| Compound | Space group | System | Functional | Remark | Volume [Å3/atom] | measured |
|---|---|---|---|---|---|---|
| CdInAlO4 | Imma | - | SevenNet-l3i5 (machine-learned potential) | - | 12.6 | - |
| SnSi2O6 | C2 | - | SevenNet-0 (machine-learned potential) | - | 15.0 | - |
| Al4P3As | Cm | -1.2% uniaxial strain along [010] | MACE-MPA-0 (machine-learned potential) | - | 21.2 | - |
| vanadium mononitride | P63/mmc | (0001) biaxial strain, ε = +1% | r²SCAN | - | 8.6 | unstrained VN (Fm-3m): volume 8.82 Å³/atom (293 K, diffraction) |
| BaLaScO4 | I4mm | - | SevenNet-0+D3(BJ) (machine-learned potential) | - | 15.4 | - |
| Sr2PdO3 | Immm | - | PBE | - | 15.5 | volume 15.10 Å³/atom (diffraction) |
| Cs2NiO2 | I4/mmm | - | PBEsol | - | 25.4 | - |
| BaTi3O6 | P4/mmm | pressure: 3 GPa | PET-OMat-S (machine-learned potential) | - | 12.0 | - |
| θ-tantalum mononitride | - | (0001) biaxial strain, ε = +3% | SevenNet-0 (machine-learned potential) | - | 11.4 | unstrained TaN (P-6m2): volume 10.78 Å³/atom (diffraction) |
| WAl5 | P6322 | +0.8% axial strain in the [0001] direction | EAM (force field) | - | 17.0 | - |
| In2Ga2AlAs5 | R3m | (0001) biaxial strain, ε = +3% | GFN1-xTB (tight binding) | - | 25.4 | - |
| zinc tin trioxide | R32 | pressure: 5 GPa | rigid-ion Morse (force field) | - | 10.8 | - |
| Hf2ZrTi2O10 | R3m | - | r²SCAN | - | 10.2 | - |
| gold | - | - | r²SCAN | - | 17.6 | volume 16.96 Å³/atom (diffraction) |
| LiCdB2 | P-6m2 | at 6 GPa | PBE+D3 | - | 11.4 | - |
| Hf3TiO8 | I-42m | at 8 GPa | PBEsol | - | 10.4 | - |
| ordered Al0.5In1.5O3 | R32 | R3 chemical order, 38% hetero-pairs | LDA | - | 11.3 | - |
| SrGeN2 | P4/nmm | - | revTPSS | - | 14.0 | - |
| InBPSb | R3m | - | rev-vdW-DF2 | - | 20.1 | - |
| LaCoAl4 | Pmma | - | PBE | - | 18.2 | volume 18.40 Å³/atom (diffraction) |
| ZrS2 | P21/c | -1.6% biaxial strain in the (010) plane | GFN1-xTB (tight binding) | - | 20.7 | - |
| Cu3Sb2 | Pn-3m | - | PET-OMat-S (machine-learned potential) | - | 21.1 | - |
| ZnSiO3 | Cm | - | rigid-ion Morse (force field) | doubtful: it relaxed to a cell whose proportions differ from the given one's by over 8% | 10.0 | ZnSiO3 (C2/c): volume 11.05 Å³/atom (diffraction) |
| Mg4Zn3O7 | Cm | -1.5% uniaxial strain along [001] | SevenNet-l3i5 (machine-learned potential) | - | 9.8 | - |
| In2Ga2SeTe3 | Fmm2 | pressure: 6 GPa | PBE | - | 25.2 | - |
| GaInAsSb | C2/m | pressure: 6 GPa | PET-OMAD-S (machine-learned potential) | - | 20.7 | - |
| AuCrO2 | C2/m | - | SevenNet-0 (machine-learned potential) | doubtful | 12.7 | - |
| B2 RhAl | Pm-3m | - | r²SCAN | - | 13.2 | - |
| ordered SnS0.2Se0.8 | Immm | - | PET-MAD-S 1.6 (machine-learned potential) | - | 26.9 | - |
| TaSiC2 | P-4m2 | - | PBE | - | 12.5 | - |
| Ga2Al2SbAs3 | R3m | - | PET-OMat-S (machine-learned potential) | - | 25.2 | - |
| columbite titania | - | -1.5% axial strain in the [001] direction | rigid-ion Morse (force field) | - | 10.4 | unstrained TiO2 (P42/mnm): volume 10.41 Å³/atom (diffraction) |